We ran GFN1-xTB (tight binding) on ordered Sn₀.₂₅Si₀.₇₅ in P3̄m1 (biaxial ε∥ = -1%, (101̄0) plane) and found that its E(ε) − E(0) is 2.050 meV atom⁻¹ and its direction-averaged in-plane stress σip (positive for tension) is -1.407 GPa.

When HfZrS3Se in P3m1 is calculated with optB88-vdW, the mean atomic volume is 23.1 Å^3/atom.

We ran MACE-MPA-0 (machine-learned potential) on LaBiTi₂O₆ in R32 and found that its lowest zone-center optical phonon frequency (negative if imaginary) is -94.41 cm-1.

When Ga₃AlN₃Sb in P3m1 (biaxial ε∥ = +1%, (0001) plane) is calculated with rev-vdW-DF2, the a-axis lattice constant is 3.199 Å, the lattice constant c is 13.91 Å, the calculated density is 5.386 g cm⁻³, the mean NN distance is 2.045 Å, the d_min(Al–first shell) is 1.900 Å and the first-shell Al bond distance (max.) is 1.931 Å.

When B-Ta2O5 in C2/c (+2.25% shear strain between [001] and [010]) is calculated with r²SCAN (remark: doubtful), the conduction-band effective mass is 1.49 m_0.

When NbBiCl in P3m1 is calculated with r²SCAN, the N(E) within ~0.2 eV of EF is 0.532 states/eV per atom and the average vF is 4.535 10⁵ m/s.

When inverse Heusler Mn₂CoGe is calculated with PBE (remark: doubtful), the calculated density is 8.508 g cm⁻³, the mean NN distance is 2.483 Å, the a-axis lattice constant is 5.734 Å and the ⟨d⟩ from the Ge site to its 8 NNs is 2.483 Å. Experimentally, Mn2CoGe (F-43m) has a = 5.8 Å (polycrystal, powder XRD).

We ran optB88-vdW on TaV6N7 in R-3 and found that its N(E) within ~0.4 eV of EF is 0.684 states/eV per atom.